Task: estimate the r²SCAN result for La2NS (#166).
Answer: volume 21.8 Å³ per atom

Task: estimate the r²SCAN result for Fe5Co4 (I4/mmm).
Answer: volume 11.4 Å³ per atom

Q: What does r²SCAN give for Ge3Ta5 (#99)?
A: The volume is 16.9 Å³ per atom.

Q: What does HSE give for Ag2VO2(PO4) (silver vanadium phosphorus oxide) (#12)?
A: The volume is 12.7 Å³ per atom.
When Ag2VO2(PO4) (C2/m) is measured, the volume is 12.33 Å³/atom (diffraction).